Computed values

Crystal  Symmetry  System  Functional  Remark  Result  measured
defect chalcopyrite HgGa₂Se₄  -  -  BEEF-vdW  -  mean atomic volume 27.8 Å3/atom  -
monoclinic TaNi₃  -  -  AM05  -  μ_spin(Ni) 0.00 Bohr magnetons  -
TlHgCl3  Pnma  -  MS2  -  unit-cell parameter a 9.350 angstrom; unit-cell edge length b 4.401 angstrom; c 13.982 angstrom  a = 9.16, b = 4.355, c = 14.04 Å (powder X-ray diffraction, on the paper's own axes)
Li₂Pd₃B  P4₃32  -  r2SCAN+rVV10  -  mean atomic volume 12.8 Å3/atom  volume = 12.83 Å³/atom (diffraction)
WOCl4  I4  -  LDA  the highest polar mode's  zone-centre transverse optical phonon frequency 757 cm⁻¹  -
Ba₃V₄O₁₃  C2/c  -  r2SCANh  of the electrons alone, at long wavelengths  refractive index 1.79; n_max − n_min 0.0480  -
gamma-InSe  R3m  -  PBE  -  computed min. direct gap 0.76 eV  smallest direct gap = 1.35 eV (rhombohedral)
LuCo₃B₂  P6/mmm  -  BEEF-vdW  -  μ_spin(Co) 0.00 Bohr magnetons  -
SbSBr  Pnma  on the r2SCAN+rVV10 structure  r2SCANh  -  computed Eg 2.48 eV  optical gap = 2.22 eV (optical absorption)
Li2SO4·H2O  P21  -  r²SCAN  -  E_form -1.73 eV per atom  formation enthalpy = -1730 kJ/mol for Li2SO4(H2O) (monoclinic, 298 K)
BiMg₂VO₆  Pnma  -  PBE+D3  -  ε(0) 13.1  -
Zn₂Mo₃O₈  P6₃mc  -  HSE06  -  computed min. direct gap 3.00 eV  smallest direct gap = 1.9 eV (single crystal, photoelectrochemical photocurrent spectrum)
Be₃Al₂Si₆O₁₈  P6/mcc  -  PBE  -  high-frequency relative permittivity 2.54  -
Ag₂MoI₄O₁₄  C2/c  -  PBEsol  -  E_form -0.64 eV per atom  -
KEuPSe₄  P2₁/m  -  LAK  -  μ_spin(Eu) 6.89 Bohr magnetons  -
cotunnite-type SnCl₂  Pnma  on the r2SCAN+rVV10 structure  AFQMC  -  E_coh 3.26 eV per atom  cohesive energy = 870.6 kJ/mol (standard enthalpy of atomisation at 298 K)
Y-211 (BaY₂CuO₅)  -  -  r2SCANh  -  computed min. direct gap 3.03 eV  -
spinel LiTi₂O₄  Fd-3m  -  B3LYP  -  μ_spin(Ti) 0.59 Bohr magnetons  -
C14 YOs₂  -  -  LDA  -  E_form -0.29 eV per atom  formation enthalpy = -74.4 kJ/mol (powder, direct synthesis calorimetry at 1473 K)
Ru2MnGe  Fm-3m  -  LAK  in its own antiferromagnetic order  magnetic moment per atom 0.00 μ_B/atom  -
K2Ce(PO4)2  I41/amd  -  revTPSS  -  unit-cell parameter a 6.889 angstrom; c 17.853 angstrom  a = 7.032, c = 16.68 Å (diffraction)
zinc-blende AlP  -  -  BEEF-vdW  -  longitudinal sound velocity 8.04 km/s; vT 4.61 km/s; Debye temperature (ΘD) 550 K  Debye temperature = 687 K (300 K)
rock-salt CeS  -  -  r²SCAN  -  isotropic shear modulus 44.9 GPa; polycrystalline elastic modulus E 112 GPa; Poisson's ratio (polycrystalline average) 0.251; single-crystal elastic constant C11 196 GPa; single-crystal elastic constant C12 14.6 GPa; single-crystal elastic constant C13 14.6 GPa  -
NbIr  P4/mmm  -  vdW-DF-cx  -  incompressibility 281 GPa  bulk modulus = 301 GPa (CuAu type)